Simulation summary

monoclinic Sn2Ge2SSe3 (space group Pm, No. 6), at 4 GPa by rev-vdW-DF2 -> calculated band gap 0.19 eV
ScBiAl2O6 (space group R3) by B3LYP -> calculated band gap 4.62 eV
monoclinic Ga6Se2Te7 (space group C2/m, No. 12) by LDA -> calculated band gap 0.00 eV
GeSi9 (space group Imm2) by PBE0@PBE -> calculated band gap 1.65 eV
Ba2PbOsO6 (space group Fm-3m), at 3 GPa by LDA -> calculated band gap 0.00 eV
cubic BaSrZrSnO6 (space group F-43m, No. 216), +1.5% uniaxial strain along [001] by HSE06@PBE -> calculated band gap 6.05 eV
cubic NaAg3I4 (space group P-43m, No. 215), +1.5% biaxial strain in the (001) plane by r2SCAN -> calculated band gap 2.21 eV
monoclinic Ga4P3As (space group Cm, No. 8) by PBE -> calculated band gap 1.14 eV [observed: GaP0.75As0.25 (alloy, F-43m): band gap 2.12 eV (300 K, indirect, single-crystal epitaxial film, optical measurement)]
ZrS2 (zirconium disulfide), 2D sheet by r2SCAN -> calculated band gap 1.53 eV
ZrReS3Te (space group P3m1), +2.4% biaxial strain in the (0001) plane by r2SCAN -> calculated band gap 0.00 eV
Li4CoZnIn2 (space group R3m) by PW91 -> calculated band gap 0.00 eV
cubic KNbCl6 (potassium hexachloroniobate(V)) (space group F-43m, No. 216) by PBEsol -> calculated band gap 2.01 eV
Ta6GeSi (space group Pm-3) by LDA -> calculated band gap 0.00 eV
trigonal Ag2ZnIn2S5 (space group P3m1, No. 156) by optB88-vdW -> calculated band gap 0.00 eV
AgScSSe (space group Cc) by PBEsol0 -> calculated band gap 3.20 eV
monoclinic GaAlO3 (space group C2/m, No. 12), -3% biaxial strain in the (001) plane, other dimensions held by PBE0@PBE -> calculated band gap 6.43 eV [observed: GaAlO3 (alloy, R-3c): band gap 6.45 eV (film, XPS energy-loss onset)]
ZrTiSeS3O2, 2D sheet, +4% biaxial strain in its plane by RPBE -> calculated band gap 1.10 eV
hexagonal B2NP (space group P-6m2, No. 187), at 2 GPa by BLYP+D3(BJ) -> calculated band gap 0.51 eV
rock-salt rubidium bromide (space group Fm-3m, No. 225) by HSE06 -> calculated band gap 5.56 eV [observed: band gap 7.2 eV (NaCl structure)]
hexagonal Ti3Co3Ge2Si (space group P-6, No. 174), -1% biaxial strain in the (0001) plane by r2SCAN -> calculated band gap 0.00 eV
hexagonal B3N2P (space group P6_3/mmc, No. 194) by GFN1-xTB (tight binding) (remark: doubtful: it relaxed to a cell whose proportions differ from the given one's by over 8%) -> calculated band gap 0.00 eV
hexagonal Ru3Ge2 (space group P-6m2, No. 187) by r2SCAN -> calculated band gap 0.00 eV
ZnSnO3 (space group R32), +2.4% biaxial strain in the (0001) plane by GW (G0W0 from PBE) -> calculated band gap 2.08 eV [observed: ZnSnO3 (phase not stated): band gap 3.5 eV (1e+20 carriers per cm³)]
cubic MgS (magnesium sulfide) (space group Fm-3m, No. 225), on the lattice of MgSe by GW (G0W0 from PBE) -> calculated band gap 3.81 eV
orthorhombic AuIn (space group Cmmm, No. 65), at 6 GPa by LDA -> calculated band gap 0.00 eV [observed: AuIn (phase not stated) at ambient pressure: band gap 0 eV (a metal, no gap)]
trigonal SnAsBr (space group P3m1, No. 156) by LDA -> calculated band gap 0.00 eV
tetragonal BaSrZr2O6 (space group P4/mmm, No. 123), at 3 GPa by HSE06@PBE -> calculated band gap 5.20 eV
rhombohedral Cu3SbTe4 (space group R3m, No. 160), at 1.5 GPa by r2SCAN -> calculated band gap 0.00 eV
monoclinic Ge2O3 (space group P2_1/c, No. 14) by HSE06@PBE -> calculated band gap 2.84 eV
NbMo3S8 (space group P-6m2), +3% biaxial strain in the (0001) plane by LDA -> calculated band gap 0.00 eV
monoclinic Ge2N2O (space group Cc, No. 9) by optB86b-vdW -> calculated band gap 2.52 eV
hexagonal diamond (carbon), at 8 GPa by PBE0@PBE -> calculated band gap 4.93 eV [observed: C (diamond, Fd-3m) at ambient pressure: band gap 5.4 eV (0 K)]